At the r²SCAN level, ZnIn(PO4)(SO4) (space group No. 119) shows a calculated energy band gap of 4.15 eV. At the r²SCAN level, Cu2MgTe2 (space group No. 164) shows a calculated energy band gap of 0.60 eV. At the r2SCAN+rVV10 level, Ca2SbN3 (space group No. 12) shows a calculated energy band gap of 1.68 eV. According to HSE06, CsLi4AlAs2S (space group No. 64) has a calculated energy band gap of 2.08 eV. According to r²SCAN, Ba2Sc8Mg3Ir5 (space group I4/mmm) has a calculated energy band gap of 0.00 eV. According to r²SCAN, KScO2 (space group No. 122) has a calculated energy band gap of 4.38 eV. At the HSE06 level, KLaBiScO6 (space group No. 7) shows a calculated energy band gap of 3.46 eV. According to r²SCAN, KSn2I4Br (space group I4/mcm) has a calculated energy band gap of 2.13 eV. At the HSE06 level, CsCdIn2As3 (space group P42/mmc) shows a calculated energy band gap of 0.00 eV. According to r²SCAN, Li2MgFe2Ti5N10 (space group Cm) has a calculated energy band gap of 0.00 eV. At the HSE06 level, RuSi2 (space group No. 64) shows a calculated energy band gap of 1.12 eV. According to HSE06, ordered Ga0.5Al0.5As (space group No. 33) has a calculated energy band gap of 1.92 eV. At the HSE06 level, Mg2Be4GaAl3N8 (space group P-3m1) shows a calculated energy band gap of 3.78 eV. According to r²SCAN, Mg2TeS (space group I-42d) has a calculated energy band gap of 3.12 eV. At the HSE06 level, RbLi2Bi2SbTe3Se3 (space group No. 12) shows a calculated energy band gap of 1.47 eV. At the G0W0 with spin-orbit coupling level, Sr23SiO24 (space group Pm) shows a calculated energy band gap of 2.88 eV. At the HSE06 level, NaLi3TiTeSe3 (space group No. 19) shows a calculated energy band gap of 2.68 eV. At the r²SCAN level, Zr2TaSi2 (space group No. 71) shows a calculated energy band gap of 0.00 eV. At the r²SCAN level, Cs5Rb10Cu15SbO4(AsO4)9 (space group Cm) shows a calculated energy band gap of 2.06 eV. According to HSE06, AgTaWO6 (space group No. 146) has a calculated energy band gap of 3.34 eV. According to HSE06, SnV2Br6 (space group No. 12) has a calculated energy band gap of 2.28 eV. According to r²SCAN, W9FeAl (space group No. 160) has a calculated energy band gap of 0.00 eV. At the DD-RSH-CAM with spin-orbit coupling level, AgBiS2 (space group No. 152) shows a calculated energy band gap of 1.01 eV. Experiment gives AgBiS2 (cubic distorted rocksalt, Fm-3m) an optical gap of 0.9 eV (bulk). At the HSE06 level, Cs2BaZn4Ga4Sb8O32 (space group No. 81) shows a calculated energy band gap of 3.53 eV. According to HSE06, Y2GeO5 (space group No. 15) has a calculated energy band gap of 5.83 eV. At the r2SCAN+rVV10 level, AuRh2S4 (space group P-3m1) shows a calculated energy band gap of 0.00 eV. At the HSE06 level, ZnGa2GeN4 (space group No. 31) shows a calculated energy band gap of 3.24 eV. In the lab, ZnGa2GeN4 (alloy, P63mc) shows a band gap of 3.02 eV. According to HSE06, Ti13W2O32 (space group C2) has a calculated energy band gap of 2.44 eV. At the r2SCAN+D4 level, ZrTe3 (space group No. 11) shows a calculated energy band gap of 0.00 eV. Measurements on it find a band gap of 0 eV (monoclinic, a metal, no gap). At the PBEsol level, Ti15S16 (space group Cm) shows a calculated energy band gap of 0.00 eV. At the an optimally tuned hybrid with spin-orbit coupling level, HgF2 (space group P42/mnm) shows a calculated energy band gap of 4.19 eV. At the r²SCAN level, CaFe4Si2 (space group P42/mnm) shows a calculated energy band gap of 0.00 eV.